DFT results

Rb4Na2Pd3H6 (C2/m) / HSE06 / theoretical smallest direct gap 1.13 eV
Li2BeTeBr2 (R3m, #160) / HSE06 / theoretical smallest direct gap 3.71 eV
RbNi(SeH)Se (P21/m) / HSE06 / theoretical smallest direct gap 2.19 eV
Pa2Mo2O11 (R-3m, #166) / HSE06 / theoretical smallest direct gap 4.64 eV
Li2MnSiS4 (I-4, #82) / r²SCAN / theoretical smallest direct gap 2.94 eV
FeNbO4 (I41md) / HSE06 / theoretical smallest direct gap 3.50 eV [measured: FeNbO4 (alloy, Pbcn): band gap = 2.08 eV (photoelectrochemical spectral response)]
half-Heusler ScPdSb / r²SCAN / theoretical smallest direct gap 1.22 eV
Sr2LaBiO6 (P21/c, #14) / r²SCAN / theoretical smallest direct gap 2.79 eV
Rb2AgVSe4 (Fddd, #70) / HSE06 / theoretical smallest direct gap 2.09 eV
CdIn2Se4 (cadmium indium selenide) (I-42m, #121) / HSEsol / theoretical smallest direct gap 1.60 eV / calculated density 5.57 g/cm³ / decomposition energy ΔE_d (compound minus competing phases) -24 meV atom⁻¹ [measured: CdIn2Se4 (tetragonal pseudocubic, P-42m): density = 5.54 g/cm³; CdIn2Se4 (α, P-42m): smallest direct gap = 1.65 eV (thermoreflectance)]
α-RbN3 (I4/mcm) / HSE06 / theoretical smallest direct gap 5.51 eV / calculated density 2.73 g/cm³ / decomposition energy ΔE_d (compound minus competing phases) -43 meV atom⁻¹ [measured: density = 2.79 g/cm³]
LiYW2O8 (lithium yttrium tungstate) (C2/c, #15) / HSE06 / theoretical smallest direct gap 6.12 eV / calculated density 5.15 g/cm³ [measured: LiYW2O8 (wolframite type, P2/c): density = 6.73 g/cm³ (single crystal)]
K3Ba3Bi2Sb (P-62m) / HSE06 / theoretical smallest direct gap 0.91 eV
PdGeTeO6 (P312, #149) / HSE06 / theoretical smallest direct gap 3.50 eV / calculated density 6.50 g/cm³
HfSiO4 (I41/amd) / GGA-PBE / theoretical smallest direct gap 5.64 eV
TlMgIBr2 (Pnma, #62) / HSE06 / theoretical smallest direct gap 4.11 eV